First-principles data

Ti$_{2}$NiAl$_{3}$, slab model of the (10$\bar{1}$0) surface, approximately 9 Å thick, indexed in the ordered unit cell, with Si on the outermost Al sites
functional: HSE06 hybrid DFT
calculated band gap: 0.0 eV

BiSbSe$_{3}$ (Pmn2$_{1}$), two-dimensional crystal, 2 ML
functional: HSE06+D3(BJ)
calculated band gap: 1.2 eV

Ga$_{3}$Al$_{2}$N$_{3}$As$_{2}$ (Cm)
functional: DFT (PBEsol)
calculated band gap: 0.0 eV

LuAu$_{3}$, slab model of the (100) surface, about 7 Å thick, with copper in place of the outermost gold
functional: DFT (PBEsol)
calculated band gap: 0.0 eV

BV2 (P-3m1)
functional: HSE06 hybrid DFT
calculated band gap: 0.0 eV

HoOH (F$\bar{4}$3m)
functional: HSE06 hybrid DFT
calculated band gap: 4.0 eV

Bi$_{3}$SbS$_{2}$Te$_{4}$ (Pm)
functional: HISS
calculated band gap: 0.8 eV

HfTaS₂Se₂ (C2/m)
functional: HISS
calculated band gap: 0.0 eV

alpha-CV$_{2}$
functional: HSE06 hybrid DFT
calculated band gap: 0.0 eV
experiment: VC0.5 (alloy, orthorhombic, Pbcn): band gap 0 eV (a metal, no gap)

Fe6AlIn3Si6 (P1)
functional: r2SCAN meta-GGA
calculated band gap: 0.3 eV

PuRu (Pm$\bar{3}$m), (110) surface plane, 4.7 Å thick layer
functional: r2SCAN meta-GGA
remark: doubtful
calculated band gap: 0.0 eV

Pt$_{2}$NiGe$_{4}$ (R$\bar{3}$m), (11$\bar{2}$0) surface plane, 3.9 Å thick layer
functional: HSE06 hybrid DFT
calculated band gap: 0.0 eV

sodium diselenide (P6$_{3}$/mmc)
functional: HSE06 hybrid DFT
calculated band gap: 1.5 eV

Ti$_{3}$CN$_{2}$ (Cmcm), (110) surface plane, 8.0 Å thick layer
functional: HISS
calculated band gap: 0.0 eV

MgNi$_{2}$Al (Fm$\bar{3}$m)
functional: HISS
calculated band gap: 0.0 eV

Sr$_{3}$Sn$_{2}$GeF$_{18}$ (R32)
functional: HSE06 hybrid DFT
calculated band gap: 7.9 eV

Co$_{3}$Ni (Pmmn), (100) surface plane, 6.0 Å thick layer
functional: HSE06 hybrid DFT
calculated band gap: 0.0 eV

Li3VO4 (P2/c)
functional: HSE06 hybrid DFT
calculated band gap: 3.7 eV
experiment: Li3VO4 (Pmn21): optical gap 3.87 eV (single crystal, UV-visible transmission edge)

AuSn$_{3}$Sb (P2$_{1}$/c), (001) surface plane, 17.8 Å thick layer
functional: BEEF-vdW
calculated band gap: 0.0 eV

SrAu2Cu (R-3m), (10-10) surface, 5.1 Å film
functional: HSE06 hybrid DFT
calculated band gap: 0.0 eV

Ti4CoGe3 (I4/mcm), (101) surface, 8.8 Å film
functional: DFT (PBEsol)
calculated band gap: 0.0 eV

Ti$_{3}$MoC$_{2}$N$_{2}$ (C2)
functional: DFT (PBEsol)
calculated band gap: 0.0 eV

Zr$_{2}$V$_{3}$Pt (P6$_{3}$/mmc)
functional: HSEsol
calculated band gap: 0.0 eV

AgCu$_{5}$ (Cmmm)
functional: r2SCAN meta-GGA
calculated band gap: 0.0 eV